First-principles data

MACE-MPA-0 (machine-learned potential) gives CaZnCdSeO6 in #146 a lowest optical phonon at the zone centre (negative if imaginary) of 73.71 cm⁻¹.
optB88-vdW gives Ir7Pt in Fmm2 (+3% uniaxial strain along [001]) a density of states within about 0.2 eV of the Fermi level of 1.363 states/eV per atom.
GFN1-xTB (tight binding) gives 1T-titanium(IV) sulfide in #164 (remark: doubtful: it relaxed to a cell whose proportions differ from the given one's by over 8%) an elastic constant C13 of 22.33 GPa, an elastic constant C33 of 72.49 GPa, an elastic constant C44 of 1.92 GPa and a Poisson's ratio (Hill average) of 0.361.
r²SCAN gives ordered Ba0.5Ca0.5SnO3 in #123 a density of 6.251 g/cm³, a mean distance to the nearest neighbour of 2.204 Å, a lattice constant a of 5.774 Å, a lattice constant c of 4.070 Å and a mean distance from the Sn site to its 6 nearest neighbours of 2.040 Å.
SevenNet-l3i5+D3(BJ) (machine-learned potential) predicts that COSe in #160 has an elastic constant C11 of 2.60 GPa, an elastic constant C12 of 1.80 GPa, an elastic constant C13 of 1.84 GPa, an elastic constant C33 of 25.79 GPa and an elastic constant C44 of 0.07 GPa.
r²SCAN gives K4HgP2 in #166 (+1% biaxial strain in the (11-20) plane) a lattice constant c of 27.40 Å, a density of 2.740 g/cm³, a mean distance to the nearest neighbour of 2.926 Å, a shortest distance from P to its first shell of neighbours of 2.402 Å, a longest distance from P to its first shell of neighbours of 2.402 Å and a strain normal to the (11-20) plane of -0.592 %. Experimentally, unstrained K4HgP2 (R-3m) has a = 5.671, c = 26.977 Å (diffraction).
RPA@PBEsol predicts that Co3CuO in #221 (remark: doubtful: it includes the strain energy of another functional's geometry) has a formation energy of 0.0 eV/atom.
r2SCAN+rVV10 predicts that BaFeCoP2 in #5 (remark: doubtful: it includes the strain energy of another functional's geometry) has an energy relative to the I-4m2 order of 5.434 meV/atom.
GGA-PBEsol predicts that Co2Ga2Ge in P-3m1 (+1% biaxial strain in the (0001) plane) has a density of states within about 0.2 eV of the Fermi level of 0.691 states/eV per atom, an energy relative to the unstrained cell of 2.618 meV/atom and a mean in-plane stress, positive in tension of 3.224 GPa.
GGA-PBEsol predicts that Fe2Co7 in #189 has a formation energy of 0.1 eV/atom.
MACE-MPA-0+D3(BJ) (machine-learned potential) gives Hg2Cd4S3Se3 in #156 an elastic constant C44 of 9.65 GPa, a Poisson's ratio (Hill average) of 0.388, a longitudinal speed of sound in a polycrystal of 3.307 km/s, a transverse speed of sound in a polycrystal of 1.417 km/s and an elastic Debye temperature of 158.2 K.
PET-OMat-S+D3(BJ) (machine-learned potential) gives Ag2HfWO6 in Fm-3m a volume of 13 Å³/atom.
SOGGA gives Ta2Ga in I4/mmm a bulk modulus of 193 GPa.
GGA-PBEsol gives FeB in Pnma (spins ferromagnetic) a volume of 8 Å³/atom. Measurements on FeB (Pnma) find a volume of 8.23 Å³/atom (300 K, diffraction).
GGA-PBEsol gives BaTaCoO6 in #149 a net magnetic moment of 0.2 μB/atom.
r²SCAN predicts that Sc3CoGaAl2SnGe in #46 has a computed band gap of 0.0 eV.
GW (G0W0@PBEsol) predicts that rutile stannic oxide in #136 has a computed band gap of 2.4 eV. When it is measured, the band gap is 3.6 eV (300 K, optical).
PET-MAD-S 1.6 (machine-learned potential) gives NbIr3Al2 in P4/mmm (remark: without LO-TO splitting) a highest zone-center phonon frequency of 406 cm-1.
rev-vdW-DF2 gives PtAg2Sn4 in #12 a density of states within about 0.2 eV of the Fermi level of 0.369 states/eV per atom.
r²SCAN gives GaAl2Sb3 in P3m1 an elastic constant C33 of 120.4 GPa, an elastic constant C44 of 26.35 GPa, a Poisson's ratio (Hill average) of 0.252, a Vickers hardness (empirical estimate) of 4.922 GPa, a longitudinal speed of sound in a polycrystal of 4.617 km/s and a transverse speed of sound in a polycrystal of 2.657 km/s.
PET-OMat-S (machine-learned potential) gives CaPd4In2Sn in R-3m (remark: without LO-TO splitting) a highest zone-center phonon frequency of 210 cm-1.
DFT-LDA gives SnW2S8 in P-3m1 a density of states within about 0.4 eV of the Fermi level of 0.509 states/eV per atom.
MS2 predicts that Mn2CoGa in #123 has a net magnetic moment of 2.0 μB/atom. When Mn2CoGa (F-43m) is measured, the saturation moment per atom is 0.505 μB (polycrystal, SQUID magnetometry at 5 K in 5 T).
PET-OMat-S (machine-learned potential) predicts that anti-CdCl2-type cesium monoxide (remark: without LO-TO splitting) has a highest zone-center phonon frequency of 261 cm-1.